Calculated properties

Within optB86b-vdW, Li$_5$NCl$_2$ (R$\bar{3}$m, No. 166) is found to have an average volume per atom of 13.5 Å³ per atom.
VOF2 (Cc) was studied in r²SCAN+U, where its average volume per atom equals 12.3 Å³ per atom.
Within r²SCAN+rVV10, ZnSbO2Cl (P21/c) (no spin) is found to have an average volume per atom of 19.6 Å³ per atom.
Within r²SCAN+U, ZnMnSi$_2$O$_6$ (P2$_1$/c, No. 14) is found to have an average volume per atom of 11.0 Å³ per atom.
Co$_8$Si (I4/mmm, No. 139) was studied in DFT (r2SCAN), where its average volume per atom equals 10.8 Å³ per atom.
KYGeS4 (P21) was studied in DFT (r2SCAN), where its average volume per atom equals 25.6 Å³ per atom.
VMo$_3$ (Fm$\bar{3}$m, No. 225) was studied in DFT (r2SCAN), where its average volume per atom equals 15.0 Å³ per atom.
CdZn$_4$S$_5$ (P3m1, No. 156) was studied in DFT (r2SCAN), where its average volume per atom equals 20.7 Å³ per atom.
Within DFT (r2SCAN), CsDyZnTe$_3$ (Cmcm, No. 63) is found to have an average volume per atom of 36.8 Å³ per atom. When CsDyZnTe3 (Cmcm) is measured, the volume is 35.46 Å³/atom (153 K, diffraction).
Within DFT (r2SCAN), Tb5Ru2Te2 (Cmce) is found to have an average volume per atom of 26.1 Å³ per atom.
Within DFT (r2SCAN), Pu2Si3 (Cmcm) is found to have an average volume per atom of 20.2 Å³ per atom.
HgSb$_2$ (P$\bar{3}$m1, No. 164) was studied in r²SCAN+rVV10, where its average volume per atom equals 28.6 Å³ per atom.
Within DFT (r2SCAN), MgZn$_2$BeO$_4$ (Pmn2$_1$, No. 31) is found to have an average volume per atom of 10.3 Å³ per atom.
Within DFT (r2SCAN), SmPdGa$_3$ (I$\bar{4}$m2, No. 119) is found to have an average volume per atom of 18.6 Å³ per atom.
Pd$_7$Au$_5$ (C2/m, No. 12) was studied in r²SCAN+rVV10, where its average volume per atom equals 15.8 Å³ per atom.
Within DFT (r2SCAN), CaNb2O6 (P21/c) is found to have an average volume per atom of 12.4 Å³ per atom. In experiments on CaNb2O6 (Pbcn), the volume is 12.41 Å³/atom (diffraction).
Within r²SCAN+U, Ni6(P3O10)(P2O7)2 (P21/m) is found to have an average volume per atom of 11.2 Å³ per atom.
spinel magnesium scandium selenide was studied in DFT (r2SCAN), where its average volume per atom equals 24.9 Å³ per atom.
Ca$_2$LaGeN (P4/mmm, No. 123) was studied in DFT (r2SCAN), where its average volume per atom equals 23.1 Å³ per atom.
KIrSe2 (P-3m1) was studied in DFT (r2SCAN), where its average volume per atom equals 23.2 Å³ per atom.
Gd$_2$ScNbO$_7$ (Imma, No. 74) was studied in DFT (r2SCAN), where its average volume per atom equals 12.9 Å³ per atom.
LaSc$_4$Pd$_5$ (P4/mmm, No. 123) was studied in DFT (r2SCAN), where its average volume per atom equals 19.0 Å³ per atom.
Within r²SCAN+rVV10, SrCa(O$_2$)$_2$ (P4/mmm, No. 123) is found to have an average volume per atom of 12.8 Å³ per atom.
Within r²SCAN+U, Rb$_2$VO$_3$ (Cmce, No. 64) is found to have an average volume per atom of 19.5 Å³ per atom.